First-principles data

Ca2H6Os in Fm-3m | HSE06 hybrid DFT | theoretical VBM–CBM gap 4.00 eV
CaF12P2 in P-4m2 | r2SCAN+rVV10 | theoretical VBM–CBM gap 8.76 eV
Tl3AlF6 in R-3 | HSE06 hybrid DFT | theoretical VBM–CBM gap 4.85 eV
AgAlTeSe in I212121 | r2SCAN meta-GGA | theoretical VBM–CBM gap 1.61 eV
As2V in C2/m | r2SCAN meta-GGA | theoretical VBM–CBM gap 0.00 eV
C20H4B2F10 in P-1 | HSE06+D3 | theoretical VBM–CBM gap 2.89 eV
O4TeZn in F-43m | HSE06 hybrid DFT | theoretical VBM–CBM gap 3.90 eV
CrO4U in Pbcn | r2SCAN+U | theoretical VBM–CBM gap 1.41 eV
chalcopyrite As2SnZn | HSE06 hybrid DFT | theoretical VBM–CBM gap 0.70 eV [experiment: band gap = 0.7 eV (polycrystal, thermal gap from Arrhenius slope of high-temperature conductivity)]
AgF6Pb in P-1 | r2SCANh | theoretical VBM–CBM gap 2.22 eV
Cd4TeSeS2 in I-42m | HSE06 hybrid DFT | theoretical VBM–CBM gap 1.59 eV
CO5Ti4 in C2/m | r2SCAN meta-GGA | theoretical VBM–CBM gap 0.00 eV